Simulation summary

Task: estimate the r2SCAN+rVV10 result for ZnRuCl6 (space group C2/m, no. 12).
Answer: volume 22.6 Å³/atom

Q: What does r2SCAN give for Yb2BeSi2O7 (space group P-42_1m, no. 113)?
A: The volume is 11.6 Å³/atom.

Task: estimate the r2SCAN result for Ni2Sn (space group P6_3/mmc, no. 194).
Answer: volume 13.6 Å³/atom

Q: What does r2SCAN give for Mo2RuB2 (space group Pnnm, no. 58)?
A: The volume is 11.0 Å³/atom.

Q: What does r2SCAN+rVV10 give for C14H14N2Na2O5 (space group Pc)?
A: The volume is 9.0 Å³/atom.

Task: estimate the r2SCAN result for Ta2Ru5AlB2 (space group P4/mbm, no. 127).
Answer: volume 12.7 Å³/atom

Task: estimate the r2SCAN result for ordered Rb0.2K0.8H (space group C2/m, no. 12).
Answer: volume 23.5 Å³/atom

Q: What does r2SCAN+U give for Li4CuTeO6 (space group C2)?
A: The volume is 9.3 Å³/atom.

Q: What does r2SCAN give for Sc2Ni3Ga9 (space group C2/c, no. 15)?
A: The volume is 14.9 Å³/atom.

Q: What does r2SCAN give for Mg5In4Ga2 (space group Pbam, no. 55)?
A: The volume is 21.9 Å³/atom.

Q: What does r2SCAN give for Ti4VIn3 (space group P4/mmm, no. 123)?
A: The volume is 18.1 Å³/atom.

Q: What does r2SCAN give for CaIrZnGa (space group Amm2, no. 38)?
A: The volume is 19.1 Å³/atom.

Task: estimate the r2SCAN+rVV10 result for PrPoCl (space group P4/nmm, no. 129).
Answer: volume 28.8 Å³/atom

Task: estimate the r2SCAN result for NdPtIn (space group P-62m, no. 189).
Answer: volume 23.1 Å³/atom

Task: estimate the r2SCAN result for LaPuO5 (space group C2/c, no. 15).
Answer: volume 16.8 Å³/atom

Task: estimate the r2SCAN result for AgCuF4 (space group I4/mcm, no. 140).
Answer: volume 12.7 Å³/atom

Q: What does r2SCAN give for Y3AuIn3 (space group C2/m, no. 12)?
A: The volume is 26.1 Å³/atom.

Q: What does r2SCAN+U+rVV10 give for Cs2KMoCl6 (space group Fm-3m, no. 225)?
A: The volume is 31.1 Å³/atom.

Task: estimate the r2SCAN result for BaCuP (space group P6_3/mmc, no. 194).
Answer: volume 23.3 Å³/atom

Q: What does r2SCAN+rVV10 give for C14H8N2O2 (space group P21/c)?
A: The volume is 9.8 Å³/atom.

Task: estimate the r2SCAN+rVV10 result for SBr3Cl (space group Pmn21).
Answer: volume 31.7 Å³/atom

Task: estimate the r2SCAN result for Ca2FeIr4Si3 (space group P-4m2, no. 115).
Answer: volume 16.8 Å³/atom

In experiments on Cs2Mn3S4 (Ibam), the volume is 26.86 Å³/atom (diffraction).
Task: estimate the r2SCAN+rVV10 result for Cs2Mn3S4 (space group C222, no. 21).
Answer: volume 25.6 Å³/atom

Task: estimate the r2SCAN result for MgSc2HfO6 (space group R3, no. 146).
Answer: volume 11.6 Å³/atom